Computed values

With PET-OMat-S (machine-learned potential), we obtain for FePdNi6 (space group P4/mmm) an atomic volume of 11.5 A^3/atom.
Calculations on SbI3 (space group P63) with rev-vdW-DF2 yield an atomic volume of 41.0 A^3/atom. When SbI3 (R-3) is measured, the volume is 42.20 Å³/atom (diffraction).
With PBE+D3(BJ), we obtain for ordered Zr0.5Ti0.5Se2 (space group P-3m1) an atomic volume of 22.3 A^3/atom. In the lab, Zr0.5Ti0.5Se2 (P2/m) shows a volume of 23.13 Å³/atom (diffraction).
With PET-MAD-S 1.6+D3(BJ) (machine-learned potential), we obtain for HfSeS (space group P-3m1) (+3% biaxial strain in the (0001) plane) an atomic volume of 24.7 A^3/atom.
With DFT (PBE), we obtain for PbSb2O6-type SrSb2O6 (space group P-31m) ((0001) plane strained biaxially by +1.5%) an atomic volume of 15.3 A^3/atom. As measured, unstrained SrSb2O6 (P-31m) has a volume of 14.35 Å³/atom (294 K, diffraction).
With DFT (PBEsol), we obtain for ordered Sc0.8In0.2N (space group C2/m) (-0.8% uniaxial deformation along [001]) an atomic volume of 11.4 A^3/atom.
Calculations on ScTaO4 (space group P21) with DFT-LDA yield an atomic volume of 10.5 A^3/atom.
With SevenNet-0+D3(BJ) (machine-learned potential), we obtain for ordered BaZr0.5Ti0.5O3 (space group Fm-3m) (-2.4% uniaxial deformation along [001]) an atomic volume of 13.8 A^3/atom.
Calculations on AuAg3Sn4 (space group P2/m) with RPBE yield an atomic volume of 24.7 A^3/atom.
With DFT (PBEsol), we obtain for WMoO6 (space group P4/mmm) (at 8 GPa) an atomic volume of 13.3 A^3/atom.
With DFT (PBE), we obtain for ordered Sc0.8Ga0.2N (space group C2/m) ((100) plane strained biaxially by -2%) an atomic volume of 10.9 A^3/atom.
Calculations on rock salt ZnS (space group Fm-3m) with r2SCAN meta-GGA yield an atomic volume of 16.2 A^3/atom. Experiment gives ZnS (P63mc) a volume of 19.81 Å³/atom (diffraction).
Calculations on ZrPtS2Se2 (space group P3m1) with DFT-LDA yield an atomic volume of 20.2 A^3/atom.
Calculations on ScInAlN3 (space group P3m1) ((0001) plane strained biaxially by +2%) with PET-OMat-S (machine-learned potential) yield an atomic volume of 11.3 A^3/atom.
Calculations on cubic PbTiO3 (space group Pm-3m) with DFT-LDA yield an atomic volume of 11.8 A^3/atom. In experiments on PbTiO3 (P4mm), the volume is 12.68 Å³/atom (298 K, diffraction).
With DFT (PBEsol), we obtain for Y3ScIn4Ga4N12 (space group P3m1) an atomic volume of 11.8 A^3/atom.
With SevenNet-l3i5 (machine-learned potential), we obtain for ZnO (space group P42/mnm) (+1% uniaxial deformation along [001]) an atomic volume of 13.0 A^3/atom. In the lab, unstrained ZnO (P63mc) shows a volume of 11.90 Å³/atom (298 K, diffraction).
Calculations on ordered Mg0.5Hg0.5Se (space group R3m) (P = 4.5 GPa) with CHGNet 0.3.0 (machine-learned potential) (remark: doubtful: it relaxed to a cell whose proportions differ from the given one's by over 8%) yield an atomic volume of 26.3 A^3/atom.
With DFT-LDA, we obtain for cubic perovskite TlGeI3 an atomic volume of 36.9 A^3/atom.
Calculations on SiC (space group R-3m) with PET-OMat-S (machine-learned potential) yield an atomic volume of 11.1 A^3/atom. Experiment gives SiC (R3m) a volume of 10.36 Å³/atom (diffraction).
Calculations on YAg (space group Cmcm) with DFT (PBEsol) yield an atomic volume of 23.4 A^3/atom. As measured, YAg (Pm-3m) has a volume of 23.52 Å³/atom (diffraction).
With DFT (PBEsol), we obtain for Ru3Ag (space group Cmmm) an atomic volume of 14.0 A^3/atom.
Calculations on 2H-AlP with GFN1-xTB (tight binding) yield an atomic volume of 21.5 A^3/atom.
With RPBE, we obtain for ordered Nb0.5Ta0.5 (space group Cmmm) an atomic volume of 18.5 A^3/atom.
Calculations on tetragonal PtS with PW91 yield an atomic volume of 19.0 A^3/atom. Experiment gives it a volume of 18.36 Å³/atom (diffraction).
Calculations on IrCo2Pt (space group C2/m) ((001) plane strained biaxially by +2%) with DFT (PBEsol) yield an atomic volume of 13.1 A^3/atom.
With PBE+U, we obtain for TiVO4 (space group P21/c) an atomic volume of 11.1 A^3/atom.
Calculations on CuSbF4 (space group R-3m) with r2SCAN meta-GGA yield an atomic volume of 13.4 A^3/atom.
With DFT (PBEsol), we obtain for TiCoNi2Al2 (space group Amm2) (-1.6% uniaxial deformation along [010]) an atomic volume of 12.2 A^3/atom.
With PET-OMat-S (machine-learned potential), we obtain for Zr5CuSn3 (space group P63/mcm) (+3% uniaxial strain along [0001]) an atomic volume of 21.6 A^3/atom.
With PBE+D3(BJ), we obtain for InTe (space group R3m) an atomic volume of 35.2 A^3/atom. Experimentally, InTe (Fm-3m) has a volume of 29.22 Å³/atom (diffraction).
With PET-MAD-S 1.6 (machine-learned potential), we obtain for LuNaSSe (space group I41md) an atomic volume of 22.4 A^3/atom.